{"formula": "LiBa2CuP2", "sg": "P-6m2", "xc": "DFT-PBEsol", "average volume per atom [Å3/atom]": 23.4}
{"formula": "La2ScSi2", "sg": "Immm", "xc": "PET-OMAD-S (machine-learned potential)", "shear modulus (VRH average) [GPa]": 40.95, "E_Hill [GPa]": 101.1, "VRH Poisson's ratio": 0.234, "longitudinal acoustic velocity (polycrystalline average) [km s⁻¹]": 4.821, "polycrystalline shear wave velocity [km s⁻¹]": 2.840, "Debye temperature ΘD from the average sound velocity [K]": 321.4}
{"formula": "C49 HfSi2", "sg": "Cmcm", "observed": "density 8.03 g/cm³ (theoretical density), a = 3.677, b = 14.55, c = 3.649 Å (X-ray diffraction, on the paper's own axes)", "xc": "DFT (r2SCAN)", "crystallographic density Dx [g/cm³]": 8.025, "avg. NN distance rNN [Å]": 2.554, "lattice parameter a [Å]": 3.656, "cell parameter along the b axis [Å]": 14.59, "length of lattice vector c [Å]": 3.642, "average Hf-site bond length (10 nearest neighbors) [Å]": 2.781}
{"formula": "La2CaTiO6", "sg": "R-3", "xc": "hybrid DFT (HSE06)", "crystallographic density Dx [g/cm³]": 5.639, "avg. NN distance rNN [Å]": 2.075, "lattice parameter a [Å]": 5.851, "length of lattice vector c [Å]": 13.76, "average Ca-site bond length (6 nearest neighbors) [Å]": 2.290}
{"formula": "Bi2Cl2I3Br", "sg": "P1", "xc": "r²SCAN+D3(BJ)", "remark": "without LO-TO splitting", "top zone-centre optical mode [1/cm]": 205}
{"formula": "YRhPtPd", "sg": "Pmmm", "case": "on the lattice of ScRhPtPd", "xc": "mBEEF", "density of states within about 0.2 eV of the Fermi energy [states/eV per atom]": 0.873, "average band velocity magnitude at EF [10⁵ m/s]": 4.063}
{"formula": "LaIrGa3", "sg": "Fmm2", "xc": "OFR2", "average volume per atom [Å3/atom]": 19.4}
{"formula": "W4Rh", "sg": "I4/m", "xc": "PET-OMAD-S (machine-learned potential)", "elastic tensor component C44 [GPa]": 133.4, "VRH Poisson's ratio": 0.353, "longitudinal acoustic velocity (polycrystalline average) [km s⁻¹]": 4.838, "polycrystalline shear wave velocity [km s⁻¹]": 2.304, "Debye temperature ΘD from the average sound velocity [K]": 310.4}